Compound, Space group, System, Functional, Remark, Result, experiment
rhombohedral perovskite KNbO3, -, (10-10) in-plane biaxial strain of +1%, PET-OMat-S (machine-learned potential), -, volume 14 Å³/atom, unstrained KNbO3 (P4mm): volume 12.98 Å³/atom (diffraction)
AgInTeSe, Cc, "P1-type order, 67% pairs of dissimilar atoms", hybrid DFT (HSE06), -, volume 31 Å³/atom, -
NaLiMgZrSe4, P2/m, -, DFT (r2SCAN), -, electron effective mass 0.49 m_e, -
La3RhIn3Sn2, P-62m, -, BLYP, -, density of states within about 0.2 eV of the Fermi level 0.475 states/eV per atom, -
SnPb4Se5, R-3m, uniaxial [1-100] strain of +1.2%, hybrid DFT (HSE06), -, calculated smallest direct gap 0.582 eV, -
Sn2ZrPbO6, P4mm, -, DFT (r2SCAN), -, volume 14 Å³/atom, -
AlB2As3, P63mc, -, hybrid DFT (HSE06), -, calculated smallest direct gap 1.291 eV; median energy of the optical transitions 5.760 eV, -
C14H12Br4, P-1, -, PBEsol0, -, calculated band gap 4.1 eV, -
CH7Al3O, P-1, -, HSE06+D3(BJ), -, calculated band gap 3.0 eV, -
Zr4Te5S, C2/m, "+3% biaxial strain in the (010) plane, other dimensions held", DFT-PBEsol, -, "energy relative to the unstrained cell 18.09 meV/atom; mean in-plane stress, positive in tension 3.476 GPa", -
TiOCl, Pmmn, -1.5% uniaxial strain along [010], r2SCAN+D3(BJ), -, volume 16 Å³/atom, unstrained TiOCl (Pmmn): volume 17.06 Å³/atom (diffraction)
BaAgBiTe3, P21/m, -, DFT (r2SCAN), -, electron effective mass 0.25 m_e, -
tetragonal BaTiO3, P4mm, uniaxial [110] strain of +1.2%, DFT-PBEsol, -, "energy relative to the unstrained cell 1.452 meV/atom; uniaxial stress, positive in tension 3.212 GPa", -
Ba3CaSn2O9, P-3m1, -, DFT-PBEsol, -, volume 15 Å³/atom, -
SrSbAsO6, P312, -, DFT-PBEsol, -, median energy of the optical transitions 9.425 eV, -
Sc3CuO, Cmcm, -, DFT (r2SCAN), -, volume 16 Å³/atom, -
CrVO4-type InVO4, -, 15 GPa, BLYP, -, volume 12 Å³/atom, InVO4 (Cmcm) at ambient pressure: volume 13.53 Å³/atom (diffraction)
Mg2AlSbN4, Pmn21, -, hybrid DFT (HSE06), -, lattice constant a 6.483 Å; lattice constant b 5.838 Å; lattice constant c 5.276 Å; density 4.214 g/cm³; mean distance to the nearest neighbour 1.946 Å; shortest distance from Mg to its first shell of neighbours 2.056 Å, -
CsUTiTe5, Pmma, +1.6% biaxial strain in the (001) plane, DFT-PBEsol, -, magnetic moment 0.2 μB/atom, -
Hf5C4O, Immm, -, SevenNet-0 (machine-learned potential), without LO-TO splitting, highest zone-center phonon 590 cm-1, -
YSc2Al2N5, R3m, (0001) in-plane biaxial strain of -1%, SevenNet-0 (machine-learned potential), -, volume 11 Å³/atom, -
AgLi2IrH6, P-3m1, -, hybrid DFT (HSE06), -, density 4.932 g/cm³; mean distance to the nearest neighbour 1.794 Å; lattice constant a 4.782 Å; lattice constant c 5.441 Å; mean distance from the Ag site to its 6 nearest neighbours 2.222 Å, -
La2Fe2SiGe3, P-1, -, hybrid DFT (HSE06), doubtful: it includes the strain energy of another functional's geometry, formation energy -0.2 eV/atom, -
Ru9Ni, P-6m2, (0001) in-plane biaxial strain of -1.2%, DFT (r2SCAN), -, strain normal to the (0001) plane 0.684 %, -
LaAlP2O6, R-3m, -, DFT (r2SCAN), doubtful, hole mass (harmonic mean over directions) 1.980 m_e, -
Rb4AuH3, Fmmm, -, hybrid DFT (HSE06), "doubtful: the cells may differ in a second way, such as a distortion that only some of them made, so their differences needn't come from the stated change", calculated band gap 2.5 eV, -
Sr2YO3, P-3m1, "P-3m1-type order, 33% pairs of dissimilar atoms", DFT-PBEsol, -, density of states within about 0.4 eV of the Fermi level 0.225 states/eV per atom, -
Re3Ir, Pm-3m, -, MN12-L, -, density of states within about 0.2 eV of the Fermi level 0.699 states/eV per atom; mean Fermi velocity 5.793 10⁵ m/s, -
U3O8, Cmmm, -, MS1, -, magnetic moment 0.2 μB/atom, -
BaMoPO6, P312, -, hybrid DFT (HSE06), doubtful: it includes the strain energy of another functional's geometry, formation energy -2.4 eV/atom, -
In4GaYN6, P3, -, LAK, -, electron effective mass 0.16 m_e, -
C3H5Br5NNb, Pna21, -, r2SCAN+D3(BJ), -, volume 19 Å³/atom, -